Task: estimate the DFT-PBEsol result for a neutral Zn monovacancy (VZn) in K4ZnP2 (potassium zinc phosphide) in R-3m, rhombohedral (28-atom supercell, referenced to the pure elements) (remark: doubtful: it includes the strain energy of another functional's geometry).
Answer: defect formation energy 1.64 eV

Task: estimate the DFT-PBE result for the (11-20) HgSbTe2 surface in P-6m2, hexagonal (film 10.3 angstroms in thickness) (remark: doubtful).
Answer: density of states within about 0.2 eV of the Fermi level 0.301 states/eV per atom

Task: estimate the MACE-MPA-0 (machine-learned potential) result for ZrGeSi2N4O2 in P1.
Answer: volume 14.3 Å³ per atom

Task: estimate the DFT-PBE result for the (11-20) ordered GaP0.5As0.5 surface in R3m, rhombohedral (film 3.9 angstroms in thickness).
Answer: ionization potential 5.22 eV

Q: What does DFT (LDA) give for the (001) surface of ScGe in Cmcm (16.8 Å film)?
A: The work function is 3.66 eV.

Q: What does DFT-PBEsol give for ordered GeSn1.5Si0.5N4 in Pm, monoclinic?
A: The volume is 13.9 Å³ per atom.

Q: What does DFT-PBEsol give for FeMoSi2 (iron molybdenum silicide) in P21, monoclinic?
A: The energy of formation is -0.43 eV per atom.

When MgO (Fm-3m) is measured, the electron affinity is 1.2 eV.
Task: estimate the HSE06+D3(BJ) result for the (110) zinc-blende MgO surface (film 11.4 angstroms in thickness).
Answer: electron affinity 2.20 eV

Task: estimate the DFT-HSE06 result for the neutral As self-interstitial (As_{i}) in chalcopyrite MgSnAs2 in I-42d, tetragonal (32-atom simulation cell).
Answer: largest spin moment on one atom 0.140 μB

Task: estimate the DFT-PBE result for the (110) ordered CsAuBr1.5Cl1.5 surface in Fmm2, orthorhombic (film 16.1 angstroms in thickness).
Answer: surface energy 0.07 J/m²

Experimentally, CdSe (P63mc) has a volume of 28.05 Å³/atom (diffraction).
Q: What does PET-MAD-S 1.6+D3(BJ) (machine-learned potential) give for zinc-blende CdSe in F-43m, cubic?
A: The volume is 28.4 Å³ per atom.

Task: estimate the PBEsol+D3(BJ) result for a (001) slab of Cu2As (copper arsenide) in P4/nmm, tetragonal (film 17.8 angstroms in thickness).
Answer: computed band gap 0.00 eV

Task: estimate the B3LYP result for a neutral Cl monovacancy (VCl) in ZrPCl in P3m1, trigonal (+2.4% biaxial strain in the (0001) plane, 27-atom supercell) (remark: doubtful).
Answer: net spin moment of the cell 0.500 μB and largest spin moment on one atom 0.036 μB

Q: What does DFT-r2SCAN give for Co substituting for Ni (CoNi) (14-fold site) in Mg3Ni20B6 (magnesium nickel boride) in Fm-3m, cubic (sublattice concentration 1/20)?
A: The net spin moment of the cell is 2.137 μB and the largest spin moment on one atom is 1.606 μB.

Q: What does DFT-PBEsol give for the (11-20) ordered AlP0.5As0.5 surface in R3m, rhombohedral (film 9.9 angstroms in thickness)?
A: The ionization potential is 5.49 eV.

Task: estimate the DFT (LDA) result for LaY3Al4O12 in Im-3m (remark: doubtful: it includes the strain energy of another functional's geometry).
Answer: energy of mixing from LaAlO3 and YAlO3 in the Pm-3m structure 2.925 meV/atom